DFT results

Sc3CoPt2 (P4/mmm) / GGA-PBEsol / crystal density 9.809 g/cm3 / mean nearest-neighbor separation 2.762 Å / lattice parameter along the a axis 3.222 Å / c-axis length 9.521 Å / average nearest-neighbor distance at the 14-coordinate Pt site 2.978 Å
neptunium trichloride (P6_3/m) / AM05+U+SOC / largest on-site spin moment 3.656 μB / magnitude of the largest atomic orbital magnetic moment 2.713 μB
CuBS2 (P2_1), [001] axis strained uniaxially by +1.5% / HSE / lattice parameter along the a axis 3.920 Å / b-axis lattice constant 4.773 Å / c-axis length 6.995 Å / crystal density 3.525 g/cm3 / mean nearest-neighbor separation 1.925 Å / smallest first-neighbour distance of copper 2.300 Å
WAu5 (Cmmm) / PET-OMat-S (machine-learned potential) / bulk elastic modulus 160 GPa
lithium orthotantalate (Pmma) / LDA (remark: doubtful: it includes the strain energy of another functional's geometry) / total-energy difference E − E(ordered Pmn21) 99.52 meV/atom
TiSn2VSe3S5 (Pm) / MS-PBEl / calculated band gap 0.00 eV
Hf2TiNb3C2 (P3m1) / PET-OMat-S (machine-learned potential) / volume 16.1 Å³ per atom
wurtzite cadmium oxide, [11-20] axis strained uniaxially by +2% / AM05 / volume 16.4 Å³ per atom; vs measured: unstrained CdO (Fm-3m): volume 12.95 Å³/atom (diffraction)
GaBN2 (P-6m2) / HSE06+D3 / calculated band gap 2.77 eV
WSeTe (P-3m1) / HSE06+D3(BJ) / calculated band gap 0.91 eV
Sr3Ge2O7 (I4/mmm), [110] axis strained uniaxially by +3% / r²SCAN / lattice parameter along the a axis 3.884 Å / c-axis length 19.79 Å / crystal density 5.788 g/cm3 / mean nearest-neighbor separation 2.071 Å / smallest first-neighbour distance of oxygen 1.874 Å / distance from oxygen to the furthest atom in its first coordination sphere 1.942 Å
Pb6SSe4Te (P3m1) / r²SCAN / crystal density 7.971 g/cm3 / mean nearest-neighbor separation 3.078 Å / lattice parameter along the a axis 4.386 Å / average distance from the Pb site to its first coordination shell 3.089 Å
ordered Sr0.25Ca0.75Mg (P4/mmm) / HSE / enthalpy of formation -0.06 eV/atom
Sc4CoCu2Ga (R-3m) / GGA-PBEsol / bulk elastic modulus 103 GPa
Ir4CoAl5 (P4/mmm) / r²SCAN / enthalpy of formation -0.98 eV/atom
PbSi7C2 (Imm2) / rMS-RPBEl / calculated band gap 0.00 eV